| compound | symmetry | system | theory | remark | result | lab value |
|---|---|---|---|---|---|---|
| Pt3 Ru2 | R-3m | (0001) biaxial strain, ε = +2.4% | GGA-PBEsol | - | volume 14.8 Å³/atom | - |
| H2 Rb2 Te1 | C2/c | (100) biaxial strain, ε = +1.6% | GGA-PBEsol | - | calculated band gap 3.02 eV | - |
| Al1 Ga1 P1 Sb1 | P-4m2 | - | GGA-PBEsol | - | elastic constant C13 48.58 GPa; elastic constant C33 101.9 GPa; elastic constant C44 45.91 GPa; Poisson's ratio (Hill average) 0.263; Vickers hardness (empirical estimate) 5.643 GPa; longitudinal speed of sound in a polycrystal 5.222 km/s | - |
| C1 Cr1 Fe2 Sn1 | P4/mmm | - | LDA | - | density of states within about 0.2 eV of the Fermi level 0.793 states/eV per atom; spin polarisation near the Fermi level -44.75 %; largest spin moment on one atom 1.943 μB | - |
| Cl4 Cs2 I2 Te1 | I4/mmm | - | LDA | - | calculated smallest direct gap 1.968 eV | - |
| F1 H2 K3 | I4/mmm | - | evGW0@r2SCAN | - | calculated band gap 7.45 eV | - |
| Nd2O3 | C2/m | - | HSE06 | - | largest spin moment on one atom 2.824 μB | Nd2O3 (P-3m1): ordered moment 1.87 μB (for Nd, give or take 0.1, at 0.28 K, by neutron diffraction, on a polycrystal) |
| GaSeBr | P21/m | on the lattice of GaSeCl | HSE06+D3 | - | calculated band gap 2.84 eV | - |
| Hf2 Pd1 | I4/mcm | - | r²SCAN | - | formation energy -0.45 eV/atom | - |
| Ge1 Li2 S2 Se2 Zn1 | C2 | - | LDA | doubtful | mean electron effective mass 0.32 m_e | - |
| AlB3N4 | P-43m | at 8 GPa | HSE06 | - | calculated band gap 5.06 eV | - |
| LaAu2In2 | I4/mmm | - | LDA (VWN) | - | density of states within about 0.2 eV of the Fermi level 0.545 states/eV per atom | - |
| chalcopyrite zinc germanium diarsenide | - | - | PET-OMat-S (machine-learned potential) | - | mean lattice thermal conductivity at 300 K 14.40 W/(m K); lattice thermal conductivity across the c axis at 300 K 14.24 W/(m K); lattice thermal conductivity along the c axis at 300 K 14.72 W/(m K); mean lattice thermal conductivity at 300 K with a single isotope of each element 14.79 W/(m K) | thermal conductivity 11 W/(m K) (300 K), thermal conductivity 0.114 W/(cm K) (chalcopyrite) |
| Ge1 Ti1 Zr1 | P-62m | - | GGA-PBEsol | - | formation energy -0.83 eV/atom | - |
| Au2 Ti1 | P4/nmm | - | LDA (VWN) | - | calculated band gap 0.00 eV | - |
| Rh1 Sc1 Ti1 | P4/nmm | - | GGA-PBEsol | - | bulk modulus 109 GPa | - |